When lithium gallium disulfide (LiGaS₂) (Amm2) is calculated with PET-OMat-S (machine-learned potential), the volume is 21 Å³/atom. In the lab, LiGaS2 (Pna21) shows a volume of 19.90 Å³/atom (diffraction).